{"compound": "ZrPdSn", "space_group": "P63/mmc", "method": "LDA", "electronic density of states near the Fermi level (within about 0.2 eV) [states/eV per atom]": 0.644, "relative energy E_rel (reference: F-43m structure) [meV atom⁻¹]": 112.4}
{"compound": "Nb2VMo", "space_group": "Fm-3m", "method": "r²SCAN", "electronic density of states near the Fermi level (within about 0.2 eV) [states/eV per atom]": 1.250, "average Fermi velocity [10⁵ m/s]": 4.962, "direction-averaged ω_p [eV]": 7.989, "orientation-averaged ρλ product [10⁻¹⁶ Ω m²]": 4.711}
{"compound": "AlNiCo2", "space_group": "P4/mmm, #123", "method": "GGA-PBEsol", "electronic density of states near the Fermi level (within about 0.2 eV) [states/eV per atom]": 1.232, "average Fermi velocity [10⁵ m/s]": 1.844, "spin polarization near E_F [%]": -72.42, "maximum local spin moment [μB]": 1.297}
{"compound": "BiCu3Se4", "space_group": "C2/m, #12", "method": "r²SCAN", "electronic density of states near the Fermi level (within about 0.2 eV) [states/eV per atom]": 0.400}
{"compound": "rock-salt ZrN", "space_group": "Fm-3m", "system": "+1.5% biaxial strain in the (111) plane", "method": "GGA-PBEsol", "electronic density of states near the Fermi level (within about 0.2 eV) [states/eV per atom]": 0.327, "average Fermi velocity [10⁵ m/s]": 10.09, "direction-averaged ω_p [eV]": 8.734, "basal-plane Drude plasma energy ħω_p [eV]": 8.714, "c-axis unscreened plasma energy [eV]": 8.774, "orientation-averaged ρλ product [10⁻¹⁶ Ω m²]": 6.721, "experiment": "ZrN (Fm-3m): plasma energy 7.66 eV (film, 295 K, Drude-Lorentz fit to published optical spectra), plasma energy 8.07 eV (at room temperature, by spectroscopic ellipsometry, on an epitaxial film)"}
{"compound": "Ir7In", "space_group": "Fm-3m", "method": "LDA", "electronic density of states near the Fermi level (within about 0.2 eV) [states/eV per atom]": 0.742, "G_Hill [GPa]": 188.1, "VRH Young's modulus [GPa]": 478.9, "C11 [GPa]": 532.8, "C12 [GPa]": 261.7, "C44 [GPa]": 234.2}
{"compound": "CoTa4Si", "space_group": "I422, #97", "method": "LDA", "electronic density of states near the Fermi level (within about 0.2 eV) [states/eV per atom]": 0.883}
{"compound": "Al2PtSrSi", "space_group": "I4mm, #107", "method": "HSE06", "electronic density of states near the Fermi level (within about 0.2 eV) [states/eV per atom]": 0.290}